Simulation summary

* Mo9Ge (C2/m): DFT-PBEsol E_f 0.0 eV atom⁻¹
* MoCu6 (P6/mcc): DFT-r2SCAN E_f 0.2 eV atom⁻¹
* Sc2SnO5 (Pbcn), no spin: DFT-r2SCAN E_f -3.1 eV atom⁻¹
* BiAuO(SO4) (P21/c): r2SCAN+rVV10 E_f -1.2 eV atom⁻¹
* TaNb2C3 (P63/mmc), without spin polarization: DFT-r2SCAN E_f -0.7 eV atom⁻¹
* Sc9B (R-3m): DFT-r2SCAN E_f 0.0 eV atom⁻¹
* CsLiAu2 (I-42d): DFT-r2SCAN E_f -0.2 eV atom⁻¹
* Ta(CN2)N (C2/m): r2SCAN+rVV10 E_f -0.4 eV atom⁻¹
* Ni2MoO6 (P1): r2SCAN+U E_f -1.4 eV atom⁻¹
* Li2CuO2 (Immm): r2SCAN+U E_f -1.6 eV atom⁻¹; vs experimental value: formation enthalpy = -780.6 kJ/mol (powder, 298 K, HCl solution calorimetry at room temperature)
* Ag2HfIrO5 (C2/m): DFT-r2SCAN E_f -1.5 eV atom⁻¹
* Al(NO3)2F (P21/c): r2SCAN+rVV10 E_f -1.2 eV atom⁻¹
* Co3Si5 (C2/m): DFT-r2SCAN E_f -0.4 eV atom⁻¹
* Dy2PdGeO6 (P-1): DFT-r2SCAN E_f -2.6 eV atom⁻¹
* Li2MgHfO4 (I-4m2): DFT-r2SCAN E_f -3.0 eV atom⁻¹
* Fe2Al5Ge3 (Cmc21): DFT-r2SCAN E_f 0.0 eV atom⁻¹
* α-Rh2O3: r2SCAN+U+rVV10 E_f -1.0 eV atom⁻¹; vs experimental value: Rh2O3 (phase not stated): formation enthalpy = -383 kJ/mol (298 K)
* FePd2Se2 (Ibam): DFT-r2SCAN E_f -0.3 eV atom⁻¹
* ScTi4N5 (C2/m): DFT-r2SCAN E_f -1.9 eV atom⁻¹
* Hf6Ge (I4/mmm): DFT-r2SCAN E_f -0.1 eV atom⁻¹
* Mn3FeSi6 (Pcc2), without spin polarization: DFT-r2SCAN E_f -0.1 eV atom⁻¹
* CaRuSb2Te6 (P2/m): DFT-r2SCAN E_f -0.5 eV atom⁻¹
* ZnGaAlO4 (Imma): DFT-r2SCAN E_f -2.5 eV atom⁻¹
* Y2Zn2O5 (C2/m): DFT-r2SCAN E_f -2.7 eV atom⁻¹